First-principles data

Within PBEsol, rhombohedral Cd2SnPb2S5(11-20) surface (space group R3m) (film thickness 6.0 Å) is found to have an electron affinity of 4.39 eV.
Within r2SCAN, a neutral vacant Pt site (site 1 of 3) in monoclinic PdPt3Si4 (space group Pm) (periodic cell with 32 atoms) is found to have a density of states within about 0.4 eV of the Fermi level of 0.244 states/eV per atom.
beta-GaInO3(100) surface (film thickness 12.9 Å) was studied in PBE, where its calculated band gap equals 1.67 eV. Experiment gives bulk GaInO3 (β-Ga2O3 type, C2/m) a band gap of 3.3 eV (approximate).
Within r2SCAN+D3(BJ), a nanosheet of monoclinic ordered GaSe0.5S0.5 (space group C2/m) (1-layer-thick film) is found to have an electron affinity of 3.51 eV.
BaTaO3 (space group Pm-3m) was studied in MACE-MPA-0 (machine-learned potential), where its highest zone-centre vibration of the computed cell equals 629.2 cm⁻¹.
Within r2SCAN+rVV10, a neutral Mo interstitial in WMoS4 (space group P-3m1) (48-atom cell) (remark: doubtful: the moment doesn't fit the electron count, so bands are partly filled on this k-mesh) is found to have a net spin moment of the cell of 0.875 μB and a largest spin moment on one atom of 0.263 μB.
Within SevenNet-l3i5 (machine-learned potential), a substitutional S impurity at the N site in cubic Ti4C3N (space group Pm-3m) (1 of 4 replaced) is found to have a substitution energy of 0.66 eV.
Within r2SCAN+D3(BJ), a sheet of TiPt2S2Se4 (space group Cm) (1 layer) is found to have a cleavage energy of 0.41 J/m2.
The (11-20) face of trigonal BaZrS3 (barium zirconium sulfide) (space group P3m1) (film thickness 4.5 Å) was studied in HSE06@PBE, where its electron affinity equals 2.23 eV.
The (001) surface of RuIn3 (space group P42/mnm) (10.9 Å film) was studied in PBE, where its work function equals 4.18 eV.
Within PBEsol, GeSi2O6 (space group C2) is found to have a lattice constant a of 8.661 Å, a lattice constant b of 4.924 Å, a lattice constant c of 5.506 Å, a density of 3.180 g/cm³, a mean distance to the nearest neighbour of 1.638 Å and a mean distance from Ge to its 4 nearest neighbours of 1.743 Å.
The (001) surface of AuCuSn2 (space group Pnnm) (6.5 Å film) was studied in PBE, where its density of states within about 0.2 eV of the Fermi level equals 0.707 states/eV per atom.
The (001) face of tetragonal CdO (cadmium(II) oxide) (space group P42/mnm) (film thickness 3.6 Å) was studied in r2SCAN+rVV10, where its ionization energy equals 6.17 eV.
Within RPBE, B1 lead(II) telluride(001) surface (film thickness 16.4 Å) is found to have an electron affinity of 3.56 eV. Experiment gives PbTe (Fm-3m) an electron affinity of 4.6 eV.
Within PBEsol, the (10-10) face of trigonal Cr2C (dichromium carbide) (space group P-3m1) (film thickness 4.9 Å) (remark: doubtful) is found to have a density of states within about 0.2 eV of the Fermi level of 1.004 states/eV per atom.
In8SbPAs6 (space group Cm) was studied in r2SCAN, where its energy of formation equals -0.36 eV/atom.
Within r2SCAN, orthorhombic PtNiFe4Co6 (space group Fmm2) is found to have a density of states within about 0.4 eV of the Fermi level of 0.812 states/eV per atom, a spin polarisation near the Fermi level of -68.30 % and a largest spin moment on one atom of 2.914 μB.
Within PBE, orthorhombic Zr2HfN3 (space group Pmmn) is found to have an energy of formation of -1.76 eV/atom.
Within r2SCAN, monoclinic ordered Hf0.5Zr0.5N(010) surface (space group C2/m) (film thickness 6.4 Å) is found to have a density of states within about 0.2 eV of the Fermi level of 0.531 states/eV per atom.
The (10-10) surface of hcp Ag (space group P63/mmc) (7.5 Å film) was studied in r2SCAN, where its work function equals 4.40 eV. Experiment gives Ag (Fm-3m) a work function of 4.7 eV (mean of literature values).
rutile ruthenium oxide was studied in PBE, where its density of states within about 0.4 eV of the Fermi level equals 0.640 states/eV per atom.
Within r2SCAN, monoclinic ZrHfN2O (space group Cm) is found to have an energy of formation of -2.47 eV/atom.
fergusonite yttrium niobate(010) surface (film thickness 16.4 Å) was studied in PBEsol, where its calculated smallest direct gap equals 3.333 eV. Experiment gives bulk YNbO4 (C2/c) a band gap of 4.1 eV (powder, absorption edge and luminescence excitation).
trigonal Si2CGe (space group P3m1) was studied in PBEsol, where its volume equals 15.5 Å³/atom.